Computed values

Calculations on CuGaO2 [R3m] with r2SCAN meta-GGA yield a density of states within about 0.2 eV of the Fermi level of 0.362 states/eV per atom and a mean Fermi velocity of 1.705 10⁵ m/s. Calculations on silver gallium telluride [R-3m] with RPBE yield a density of states within about 0.2 eV of the Fermi level of 0.501 states/eV per atom and a mean Fermi velocity of 7.016 10⁵ m/s. With TPSS, we obtain for SnSi7C8 [Cm] (remark: doubtful) a mean electron effective mass of 0.35 electron masses. Calculations on InAl5N5Sb [P3m1] with MACE-MPA-0 (machine-learned potential) yield a shear modulus (Hill average) of 40.66 GPa, a Young's modulus (Hill average) of 108.2 GPa, an elastic constant C11 of 234.2 GPa, an elastic constant C12 of 96.19 GPa, an elastic constant C13 of 71.46 GPa and an elastic constant C33 of 105.4 GPa. Calculations on GaSb [I-4m2] with DFT (PBEsol) yield a calculated band gap of 0.00 eV. Measurements on GaSb (zincblende, F-43m) find a band gap of 0.81 eV (4 K). With r2SCAN meta-GGA, we obtain for HfWTi2Si4 [Pm] (+1% biaxial strain in the (010) plane) a volume of 15.2 Å³ per atom. With rev-vdW-DF2, we obtain for Mo3VTe8 [P-6m2] (-1.5% biaxial strain in the (0001) plane) a lattice constant a of 3.492 Å, a lattice constant c of 28.10 Å, a density of 7.607 g/cm³, a mean distance to the nearest neighbour of 2.713 Å, a shortest distance from Mo to its first shell of neighbours of 2.723 Å and a longest distance from Mo to its first shell of neighbours of 2.724 Å. Calculations on C11b Cr2Al [I4/mmm] (+1% uniaxial strain along [110]) with DFT (PBEsol) yield a calculated band gap of 0.00 eV.